First-principles data

Q: What does DFT-LDA give for ordered In₀.₅Al₀.₅P₀.₅As₀.₅ [P3m1]?
A: The atomic volume is 23.4 Å3/atom.

Q: What does PET-OMAD-S (machine-learned potential) give for SrPbBi2 [P4/mmm]?
A: The atomic volume is 30.8 Å3/atom.

Task: estimate the r2SCAN meta-GGA result for PdSn₃ [Pmmn].
Answer: atomic volume 23.4 Å3/atom
Experimentally, PdSn3 (Cmce) has a volume of 22.45 Å³/atom (diffraction).

Q: What does GGA-PBEsol give for MgVO₃ [R3̄] (magnetic moments reversed on every other (101̄0) plane) (remark: doubtful: the cells may be in different spin or electronic states, so their differences needn't come from the stated change)?
A: The atomic volume is 9.8 Å3/atom.
As measured, MgVO3 (Cmmm) has a volume of 13.88 Å³/atom (diffraction).

Task: estimate the GGA-PBEsol result for V₃Rh₂Pt [P4/mmm].
Answer: atomic volume 13.4 Å3/atom

Q: What does r2SCAN meta-GGA give for AlB2-type chromium diboride?
A: The atomic volume is 7.8 Å3/atom.
Experiment gives it a volume of 7.82 Å³/atom (diffraction).

Q: What does LDA+SOC give for UNi₅ [F4̄3m] (+3% (111) biaxial strain)?
A: The atomic volume is 12.4 Å3/atom.

Q: What does HSE06 hybrid DFT give for Zr4W [I4/m]?
A: The atomic volume is 21.8 Å3/atom.

Task: estimate the r2SCAN meta-GGA result for Nb₂NiBi [P2₁/m].
Answer: atomic volume 18.3 Å3/atom

Task: estimate the SCAN result for ordered Ge₁.₇₅Si₀.₂₅C [P3m1].
Answer: atomic volume 15.2 Å3/atom

Task: estimate the r²SCAN+D3(BJ) result for C₈H₆S₂ [P2₁/c].
Answer: atomic volume 11.4 Å3/atom
Measurements on it find a volume of 11.00 Å³/atom (100 K, diffraction).

Q: What does MACE-MPA-0 (machine-learned potential) give for Cd2Hg3S4Se [Imm2]?
A: The atomic volume is 27.6 Å3/atom.

Q: What does rev-vdW-DF2 give for CdI2-type silicon(IV) sulfide?
A: The atomic volume is 18.2 Å3/atom.
Measurements on SiS2 (I-42d) find a volume of 21.34 Å³/atom (diffraction).

Q: What does HSE06+D3 give for BSF [Amm2] (remark: doubtful: two programs disagree under rev-vdW-DF2)?
A: The atomic volume is 18.4 Å3/atom.

Task: estimate the MACE-MPA-0+D3(BJ) (machine-learned potential) result for CH₄N₂Se [P4/nmm] (external pressure of 0.5 GPa) (remark: doubtful: it relaxed to a cell whose proportions differ from the given one's by over 8%).
Answer: atomic volume 11.6 Å3/atom

Q: What does GGA-PBEsol give for ScHfNO₂ [I2₁2₁2₁] (+1% (001) biaxial strain)?
A: The atomic volume is 12.2 Å3/atom.

Q: What does TM give for W₂SO₅ [P4mm] (remark: doubtful: it relaxed to a cell whose proportions differ from the given one's by over 8%)?
A: The atomic volume is 17.6 Å3/atom.

Q: What does r2SCAN meta-GGA give for monoclinic niobium(IV) telluride [C2/m] (+1.5% uniaxial deformation along [010])?
A: The atomic volume is 27.7 Å3/atom.
Experimentally, unstrained NbTe2 (C2/m) has a volume of 26.20 Å³/atom (diffraction).

Task: estimate the GGA-PBEsol result for ordered PbSnSe₀.₅S₁.₅ [Cmmm] (+1% uniaxial deformation along [001]).
Answer: atomic volume 25.4 Å3/atom

Task: estimate the GGA-PBEsol result for La4Zn2Ga [R-3m].
Answer: atomic volume 27.4 Å3/atom

Q: What does r2SCAN meta-GGA give for ordered Ba₀.₅Sr₀.₅NiZnGe₂ [C222] (external pressure of 12 GPa)?
A: The atomic volume is 17.2 Å3/atom.

Q: What does HSE06 hybrid DFT give for Nb3W6Ta2Mo [Immm] (at 4.5 GPa)?
A: The atomic volume is 16.2 Å3/atom.

Task: estimate the GGA-PBEsol result for Ta₆HfRu [I4/mmm].
Answer: atomic volume 17.3 Å3/atom

Task: estimate the SevenNet-0 (machine-learned potential) result for ScZrTaO₆ [P4₂nm] (external pressure of 5 GPa).
Answer: atomic volume 12.3 Å3/atom

Q: What does r²SCAN+D4 give for Bi₂S₂Te [I4/mmm]?
A: The atomic volume is 27.4 Å3/atom.

Task: estimate the rVV10 result for C3H20N4Te10 [Fmm2].
Answer: atomic volume 18.8 Å3/atom

Task: estimate the SOGGA11 result for Hf₂CoAl₃ [Cmmm].
Answer: atomic volume 17.2 Å3/atom

Task: estimate the r2SCAN meta-GGA result for PbPd₆Bi [P4/mmm].
Answer: atomic volume 17.1 Å3/atom

Task: estimate the r2SCAN meta-GGA result for PbInAsSe [R3m].
Answer: atomic volume 33.7 Å3/atom

Task: estimate the HSE06 hybrid DFT result for GaAl₂As₃ [P3m1] (+3.6% (0001) biaxial strain).
Answer: atomic volume 24.1 Å3/atom

Q: What does GGA-PBEsol give for ordered Cs₀.₅Rb₀.₅Cu₂As [Pmm2]?
A: The atomic volume is 23.4 Å3/atom.

Q: What does r2SCAN meta-GGA give for Ta2Nb2VN5 [P-6m2]?
A: The atomic volume is 10.4 Å3/atom.